{"formula": "MgO", "sg": "I4/m", "experiment": "MgO (Fm-3m): volume 9.31 Å³/atom (296 K, diffraction)", "xc": "rigid-ion Morse (force field)", "V/N [Å^3/atom]": 14.5}
{"formula": "Zr8W", "sg": "I4/mmm", "xc": "r2SCAN", "V/N [Å^3/atom]": 22.2}
{"formula": "MoLiNa₂O₃F₃", "sg": "R3", "xc": "PBEsol", "V/N [Å^3/atom]": 12.3}
{"formula": "TaHf7N4", "sg": "P3m1", "case": "-0.8% biaxial strain in the (0001) plane", "xc": "PET-OMat-S (machine-learned potential)", "V/N [Å^3/atom]": 15.1}